| Compound | Symmetry | observed | Theory | Result |
|---|---|---|---|---|
| Na2ZnGeS4 | C2 | - | DFT (PBEsol) | volume 22.3 Å³/atom |
| Rh2GeAs | Pmn2_1 | - | DFT (r2SCAN) | volume 15.3 Å³/atom |
| wollastonite-type calcium metagermanate | - | - | r2SCAN+rVV10 | magnetic moment 0.00 Bohr magnetons per atom |
| TeSeO4 | Cmc2_1 | TeSeO4 (P1): volume 15.14 Å³/atom (diffraction) | r2SCAN+rVV10 | volume 15.3 Å³/atom |
| RaAgTeF | P4/nmm | - | r2SCAN+rVV10 | volumetric mass density 7.72 g/cm³; cohesive energy of the solid 4.21 eV/atom |
| Ba2CdBi | Fm-3m | - | anisotropic Eliashberg theory in PBEsol | critical temperature within the anisotropic Migdal–Eliashberg formalism 3.0 K |
| La3Ru | Pnma | - | DFT (r2SCAN) | electron group velocity at the Fermi surface 1.91 10⁵ m/s |
| KNa2PO4 | P-1 | - | DFT (r2SCAN) | optical permittivity ε_opt 2.30 |
| ZnGeTe2 | P3m1 | - | r2SCAN+rVV10 | calculated energy band gap 1.23 eV |
| Sr2Re3O12Cl | P-1 | - | DFT (r2SCAN) | static dielectric constant κ 5.4 |
| CuAuI2 | I-42d | - | r2SCAN+rVV10, averaged at 300 K | avg. m_h* 0.73 m_0 |
| Pd2SbTe | P-6m2 | - | r2SCAN+rVV10 | volumetric mass density 9.12 g/cm³; energy above the lowest-energy combination of other phases 11 meV/atom; cohesive energy of the solid 3.93 eV/atom; DOS at the Fermi level 0.48 per eV per atom |